| Crystal | Space group | System | Method | Remark | Result | observed |
|---|---|---|---|---|---|---|
| TaZrSi | I4/mmm | - | r2SCAN+rVV10 | - | density of states within about 0.4 eV of the Fermi energy 0.577 states/eV per atom | - |
| rhombohedral CdNSe3 | R-3 | - | mBEEF | doubtful: it includes the strain energy of another functional's geometry | ΔE_f 0.3 eV/atom | - |
| rhombohedral ordered Ge0.5Si0.5C | R3m | - | GGA-PBEsol | - | average volume per atom 12 Å³/atom | - |
| monoclinic ordered NaGaSTe0.5Se0.5 | Pm | using the In2Ga2S2TeSe cell parameters | HSE06 hybrid DFT | - | calculated direct band gap 1.606 eV | - |
| trigonal CdHg3Zn2Se6 | P3m1 | - | GGA-PBEsol | - | ΔE_f -0.4 eV/atom | - |
| rhombohedral ordered Cd0.8Mg0.2Se0.4Te0.6 | R3m | - | r2SCAN meta-GGA | without LO-TO splitting | highest Γ-point phonon frequency 301 cm⁻¹ | - |
| hexagonal Y3CuGa2Al3 | P-62m | - | HSE06 hybrid DFT | - | calculated band gap 0.0 eV | - |
| cubic AlSb | F-43m | uniaxial [110] strain of +2% | PBEsol+D3(BJ) | - | frequency of the lowest Γ-point optical mode (negative values denote imaginary frequencies) 324.6 cm⁻¹ | - |
| AgSbF6 | R-3 | - | DFT-LDA | doubtful: it relaxed to a cell whose proportions differ from the given one's by over 8% | average volume per atom 14 Å³/atom | AgSbF6 (Ia-3): volume = 14.93 Å³/atom (diffraction) |
| cubic K3TaTe4 | I-43m | - | GGA-PBEsol | - | calculated direct band gap 1.162 eV | - |
| tetragonal Cs2BeO2 | I4/mmm | - | evGW@r2SCAN | - | calculated direct band gap 5.734 eV | - |
| Li2CaMgBrCl5 | P1 | - | r2SCAN+D3(BJ) | doubtful: it includes the strain energy of another functional's geometry | ΔE_f -2.3 eV/atom | - |
| tetragonal AuInAg2 | P4/mmm | using the AuInSn2 cell parameters | DFT-LDA | doubtful | Fermi-surface average of v_F 8.331 10⁵ m/s | - |
| Na2Mg2PAs | P4mm | - | GGA-PBEsol | - | ΔE_f -0.6 eV/atom | - |
| rhombohedral Sn2Pb3Se2Te3 | R3m | - | r2SCAN meta-GGA | - | frequency of the lowest Γ-point optical mode (negative values denote imaginary frequencies) -31.25 cm⁻¹ | - |
| MnCo3Se4 | P-43m | - | r2SCAN meta-GGA | doubtful | ΔE_f -0.4 eV/atom | - |
| hexagonal HfV2N3 | P-6m2 | - | PET-MAD-S 1.6 (machine-learned potential) | - | ΔE_f -1.4 eV/atom | - |
| tetragonal LiCu2SbS4 | I-42m | - | GGA-PBEsol | - | frequency of the lowest Γ-point optical mode (negative values denote imaginary frequencies) 69.64 cm⁻¹ | - |
| tetragonal Mo3RhPt2 | P4/mmm | - | PET-OMat-S (machine-learned potential) | - | VRH shear modulus G 135.7 GPa; VRH Young's modulus 347.2 GPa; elastic constant C11 498.7 GPa; elastic constant C12 86.85 GPa; elastic constant C13 194.3 GPa; elastic constant C33 406.4 GPa | - |
| tetragonal NaLiTeO4 | I-4 | - | HSE06 hybrid DFT | doubtful: two programs disagree under PBEsol | ΔE_f -1.4 eV/atom | - |
| hexagonal Ru2Cu | P6_3/mmc | - | GGA-PBEsol | - | phonon-limited in-plane resistivity ρ_ab at 300 K 17.00 μΩ·cm; phonon-induced electrical resistivity in the c direction at 300 K 24.76 μΩ·cm; electron-phonon coupling strength λ 0.706; electronic mean free path ℓ at 300 K 3.452 nm | - |
| cubic TiCo3B | Pm-3m | using the ZrCo3B cell parameters | r2SCAN meta-GGA | doubtful | density of states within about 0.2 eV of the Fermi energy 0.569 states/eV per atom; spin polarisation near the Fermi level 29.04 %; maximum site-projected spin moment 1.296 Bohr magnetons | - |
| B2S3 | Cmc21 | +0.5% uniaxial strain along [100] | HSE12s | - | calculated direct band gap 3.162 eV | - |
| orthorhombic HfNb2Mn | Immm | - | GGA-PBEsol | - | K_0 179 GPa | - |